First-principles data

Task: estimate the r2SCAN+rVV10 result for PdTaV [P4mm] (at 1.5 GPa).
Answer: D(E) averaged from about 0.2 eV below to about 0.2 eV above E_F 0.867 states/eV per atom

Q: What does PBEsol give for N₃NbVZr [Imm2] (-0.8% isotropic strain within the (001) plane)?
A: The magnetization M is 0.1 μB per atom.

Task: estimate the rev-vdW-DF2 result for Mo3WO12 [Cm] (+1% biaxial strain in the (001) plane).
Answer: strain energy E_s 1.887 meV/atom and ⟨σ_∥⟩ (tension positive) 2.454 GPa

Q: What does PBEsol+DMFT give for CaCo₂Si₂ [I4/mmm]?
A: The largest screened d-shell local moment in the paramagnetic phase is 0.099 μB, the maximum instantaneous local moment of a d shell is 1.350 μB and the mass enhancement factor is 1.211.

Task: estimate the r2SCAN+rVV10 result for Al₂TlZr [P4/mmm].
Answer: D(E) averaged from about 0.2 eV below to about 0.2 eV above E_F 0.521 states/eV per atom

Q: What does r2SCAN+D3(BJ) give for C6H16ClN [P31c] (at 1 GPa)?
A: The average volume per atom is 8 Å3/atom.
Experimentally, C6H16ClN (P31c) at ambient pressure has a volume of 8.60 Å³/atom (120 K, diffraction).

Task: estimate the PBEsol result for AlHgZr₂ [Cmmm].
Answer: E_f -0.4 eV atom⁻¹

Q: What does r²SCAN give for AlCu₁₀Pt [P6̄2m] (keeping the Cu₁₀AlIn lattice)?
A: The reflectance R at λ = 589 nm is 68.94 %, the 589 nm extinction coefficient is 3.840, the refractive index at 193 nm is 1.185 and the 193 nm extinction coefficient is 1.650.